LDA predicts that MoHfN2 (#187) has a volume of 10.5 A^3/atom.
PBE gives Ru2PbBaO6 (#123) a density ρ of 8.215 g/cm3, a ⟨dNN⟩ of 2.169 angstrom, a lattice constant a of 4.020 angstrom, a lattice constant c of 8.039 angstrom and an average distance from the Pb site to its 12 nearest neighbors of 2.815 angstrom.
PBEsol predicts that HfCoP (Pnma) has a density ρ of 11.27 g/cm3, a ⟨dNN⟩ of 2.384 angstrom, a lattice constant a of 6.207 angstrom, a unit cell dimension b of 3.635 angstrom, a lattice constant c of 7.012 angstrom and an average distance from the Hf site to its 13 nearest neighbors of 2.800 angstrom. In the lab, it shows a = 6.295, b = 3.668, c = 7.175 Å (on the paper's own axes).
PBEsol predicts that MoNaO3 (#167) (input structure in space group R-3c) has a ΔEf of -2.14 eV/atom.
r²SCAN gives AlBN2 (#38) (pressure: 1.5 GPa) a calculated band gap of 3.13 eV.
PBEsol predicts that MoCeBa2S6 (#123) has a N(E) within ~0.2 eV of EF of 0.423 states/eV per atom.
RPBE gives ordered EuCd0.5Zn0.5 (#123) (pressure: 3 GPa) an average electron speed at the Fermi level of 5.395 10⁵ m/s and a largest atomic spin magnetic moment of 6.955 μ_B.
r²SCAN predicts that SnCd4S3Te2 (#107) has a volume of 24.7 A^3/atom.
vdW-DF gives WZrS4 (#187) a volume of 21.8 A^3/atom.
PBE0 predicts that ordered Sc0.625Al0.375N (#166) (pressure: 12 GPa) has a calculated band gap of 2.07 eV.
PBEsol predicts that ordered Hf0.25Ti0.75O2 (#121) (remark: without LO-TO splitting) has a highest-frequency Γ mode without LO–TO splitting of 789 cm⁻¹.
PBEsol gives HgSO4 (F-43m) (at 8 GPa) a mh* (harmonic average over directions) of 4.211 m₀.
MACE-MPA-0 (machine-learned potential) gives AuRb5Sb2 (#166) a volume of 41.5 A^3/atom.
LDA gives GaAlS3 (Cm) a me* of 0.52 m₀.
PET-OMat-S (machine-learned potential) predicts that ScAlN2 (R-3m) (R-3m order with 25% unlike pairs) has a volume of 10.0 A^3/atom.
TPSS gives AuSbAsBr (#160) (using the AuSbAsI cell parameters) a N(E) within ~0.2 eV of EF of 0.675 states/eV per atom and an average electron speed at the Fermi level of 4.697 10⁵ m/s.